According to r²SCAN+rVV10, ZrVSe2Te2 in Pm, monoclinic (+6.75% shear deformation between [010] and [001]) has a magnetic moment of 0.2 Bohr magnetons per atom.

At the PBEsol level, TaFeAl10 in P312, trigonal shows a N(E) within ~0.4 eV of EF of 0.294 states/eV per atom.

When unstrained Pr2CuO4 (I4/mmm) is measured, the ordered moment is 0.45 μB (single crystal, for Cu, 20 K, single-crystal neutron diffraction). According to PBEsol, Pr2CuO4 (praseodymium cuprate) in I4/mmm, tetragonal (uniaxially strained by -3% along [100], zero transverse strain) has a spin polarization P close to the Fermi level of 96.13 %, a highest spin magnetic moment among all atomic sites of 1.680 μB and a longitudinal stress in uniaxial tension (+) or compression (−) of -9.758 GPa.

According to PBEsol, Cs2LiInI6 in P4/mmm, tetragonal has a formation energy from the elements of -1.2 eV per atom.

At the PBE level, ZrNiSi2 in Pmn2_1, orthorhombic (+1.5% axial strain in the [001] direction) shows a N(E) within ~0.2 eV of EF of 0.316 states/eV per atom, an E_strain of 1.750 meV atom⁻¹ and a longitudinal stress in uniaxial tension (+) or compression (−) of 2.374 GPa.

According to PET-OMat-S (machine-learned potential), Li4RhH4 in I4/m has a formation energy from the elements of -0.4 eV per atom.

At the PBE level, Mg2Cd2Se3Te in P3m1, trigonal (biaxially strained by +1.2% in the (0001) plane) (remark: without LO-TO splitting) shows a maximum zone-center phonon frequency (no LO-TO splitting) of 292 1/cm.

According to PBE, Sr2TiNbO6 in P4/mmm (+1.6% biaxial strain in the (110) plane, other dimensions held) has a computed bandgap of 0.0 eV.

At the LDA level, Pt2SSe3 in Cm (+1.6% biaxial strain in the (100) plane, other dimensions held) (remark: doubtful) shows a N(E) within ~0.2 eV of EF of 0.212 states/eV per atom.

According to r²SCAN, Pb2TiMoO6 in P4/mmm, tetragonal has a N(E) within ~0.2 eV of EF of 0.263 states/eV per atom.

Experiment gives SnO2 (P42/mnm) a band gap of 3.6 eV (0 K). According to GW (G0W0@PBEsol), SnO2 (tin(IV) oxide) in P3_221, trigonal has a computed direct band gap of 3.204 eV.

According to PBE+U, pyrochlore Sc2Mn2O7 has a formation energy from the elements of -2.8 eV per atom.